Computed values

At the EAM (force field) level, Fe2PtPd4Ni5 [Pm] ((001) biaxial strain, ε = +2.25%) shows a total energy per atom referenced to zero strain of 9.407 meV per atom and an average in-plane stress (σxx + σyy)/2 (tensile > 0) of 5.197 GPa.

At the MACE-MPA-0 (machine-learned potential) level, Mg5Ni6Al [Immm] shows a heat of formation of -0.24 eV/atom.

At the MS1 level, NaCl-type mercury(II) oxide shows a DOS within ~0.2 eV of EF of 0.394 states/eV per atom and a ⟨vF⟩ of 3.128 10⁵ m/s.

At the SevenNet-l3i5 (machine-learned potential) level, AgFe2SbTe4 [I-42m] (remark: not the ground state; doubtful: it relaxed to a cell whose proportions differ from the given one's by over 8%) shows a Hill-averaged shear modulus GH of 5.23 GPa, an aggregate Young's modulus Y (VRH) of 15.02 GPa, a C11 of 47.41 GPa, a C12 of 31.11 GPa, a C13 of 33.72 GPa and a C33 of 58.29 GPa.

According to HSE06 hybrid DFT, Sc4PdAu2Ga [R-3m] has a volume of 19.0 Å^3/atom.

At the MACE-MPA-0 (machine-learned potential) level, In3GaAs3P [P4/mmm] ((001) biaxial strain, ε = +1.2%) shows a volume of 22.2 Å^3/atom.

At the DFT (PBEsol) level, Cs2BeSi [Cmcm] (remark: without LO-TO splitting) shows a top zone-centre optical mode of 685 cm^-1.

At the B1WC level, C10H10Au2Cl2N2O2 [P-1] shows a computed smallest valence-to-conduction band gap at the same k-point of 3.280 eV.

At the HSE06 hybrid DFT level, Zr2MnIn [P4/mmm] (pressure: 7.5 GPa) shows a net magnetic moment μ of 0.60 μ_B/atom.

According to vdW-DF-cx, C10H16N2O2 [P-1] (at 0.5 GPa) has a volume of 7.7 Å^3/atom. In experiments on C10H16N2O2 (P-1) at ambient pressure, the volume is 8.25 Å³/atom (150 K, diffraction).

At the MS1 level, MgAg2SnS4 [I-42m] shows an effective mass of electrons of 0.20 m_0.

According to PET-OMat-S (machine-learned potential), Na2Ba2UO2S4 [P-1] ((001) biaxial strain, ε = +3%) has a total energy per atom referenced to zero strain of 7.358 meV per atom and an average in-plane stress (σxx + σyy)/2 (tensile > 0) of 1.587 GPa.

According to DFT (PBEsol), Co3Ag6Sn2Bi [P3m1] has a heat of formation of 0.21 eV/atom.

According to HSE06 hybrid DFT, LiCo2IO6 [R3] ((10-10) biaxial strain, ε = +0.75%) has a c of 12.94 Å, a calculated density of 5.872 g/cc, an average nearest-neighbor distance of 1.937 Å, a minimum first-shell coordination distance d_min of Li of 2.153 Å, a longest Li–neighbour distance in the first coordination sphere of 2.209 Å and an out-of-plane strain ε⊥ for the (10-10) orientation of -0.556 %.

At the r2SCAN meta-GGA level, Sr3Sc2Cu2O5Se2 [I4/mmm] shows an effective mass of electrons of 0.34 m_0.

According to Stillinger-Weber (force field), HgZn5S5Se [P3m1] has a Hill-averaged shear modulus GH of 27.50 GPa, an aggregate Young's modulus Y (VRH) of 74.25 GPa, a C11 of 119.0 GPa, a C12 of 62.28 GPa, a C13 of 62.38 GPa and a C33 of 131.3 GPa.

At the r2SCAN meta-GGA level, Cs2BaIrO4 [I-4m2] (remark: not the ground state) shows a net magnetic moment μ of 0.00 μ_B/atom.

According to r2SCAN+D3(BJ), C6H8O4 [P1] has a computed E_gap of 3.51 eV.

At the PET-OMat-S (machine-learned potential) level, ScCu2Al3 [P6/mmm] shows a volume of 15.9 Å^3/atom.

At the HSE06 hybrid DFT level, Cs4Au2AsP [Amm2] (-2.4% uniaxial deformation along [100]) (remark: doubtful) shows an effective mass of electrons of 0.41 m_0.

At the HISS level, CmS2 [P21/m] shows a maximum atom-resolved spin moment of 6.768 Bohr magnetons.

According to HSE06 hybrid DFT, Hf4InGe [Cmmm] has a DOS within ~0.2 eV of EF of 0.379 states/eV per atom.

At the HSE06 hybrid DFT level, Mg4Zn3CdSe8 [C2] (+1.5% uniaxial strain along [001]) shows a unit-cell parameter a of 8.317 Å, a b-axis lattice constant of 11.62 Å, a c of 8.445 Å, a calculated density of 4.221 g/cc, an average nearest-neighbor distance of 2.511 Å and a minimum first-shell coordination distance d_min of Se of 2.466 Å.

According to SevenNet-0 (machine-learned potential), V4Mo3Ru [P4/mmm] has a heat of formation of -0.24 eV/atom.